Within r2SCAN, MnNiPt6 (I4/mmm) is found to have a volume per atom of 14.6 Å^3/atom.

monoclinic KMn₃O₆ (C2/m) was studied in PBEsol, where its formation energy equals -1.87 eV/atom.

Within LDA, triclinic Ge₂BiSbTe₅ (P1) (remark: doubtful: it includes the strain energy of another functional's geometry) is found to have a formation energy of -0.05 eV/atom.

cubic FeCo₄Pt (F4̄3m) was studied in r2SCAN, where its elastic modulus C44 equals 83.08 GPa, its highest spin moment of any atom equals 3.149 Bohr magnetons, its Poisson's ratio from the Hill-averaged bulk and shear moduli equals 0.337, its polycrystalline P-wave velocity equals 5.282 km/s, its transverse elastic wave velocity in the polycrystal equals 2.619 km/s and its Debye temperature Θ_D from the average sound velocity equals 382.4 K.

rhombohedral Cu₂NiSn (R3m) was studied in HSE06, where its formation energy equals -0.05 eV/atom. Experimentally, Cu2NiSn (alloy, Fm-3m) has a formation enthalpy of -56.39 kJ/mol (298 K, tin solution drop calorimetry).

Within r2SCAN, orthorhombic GeBi₂S₂Te₂ (Pmm2) (at 2 GPa) is found to have a unit-cell parameter a of 5.812 Å, a cell length b of 5.982 Å, a c-axis lattice parameter of 11.70 Å, a theoretical density of 6.610 g/cm^3, an average nearest-neighbor distance of 2.645 Å and a shortest S nearest-neighbour distance of 2.271 Å.

monoclinic Ti₂CoAl₅ (C2/m) was studied in LAK (remark: doubtful: it includes the strain energy of another functional's geometry), where its formation energy equals -0.20 eV/atom.

Within r2SCAN, monoclinic CaBiSe₂Br (C2/m) (on the lattice of CaBiS2Br) is found to have an average nearest-neighbor distance of 2.791 Å and a first-shell ⟨d⟩ at the Se site of 2.857 Å.